First-principles data

compound  space group  system  functional  result  measured
MnCo3  #166  -1.5% biaxial strain in the (0001) plane  r2SCAN  DOS near E_F (about ±0.2 eV) 0.588 states/eV per atom; average electron speed at the Fermi level 4.838 10⁵ m/s; spin polarisation near the Fermi level -50.47 %; largest local spin magnetic moment μ_spin 3.393 μ_B; strain energy per atom 7.073 meV atom⁻¹; avg. in-plane stress (+ = tension) -6.429 GPa  unstrained Co0.75Mn0.25 (alloy, Fm-3m): ordered moment = 0.6 μB (for Co, average moment)
Ta2NbW2C5  #12  +0.75% uniaxial strain along [001]  r2SCAN  DOS near E_F (about ±0.2 eV) 0.392 states/eV per atom; strain energy per atom 0.781 meV atom⁻¹; uniaxial tensile stress (negative in compression) 3.164 GPa  -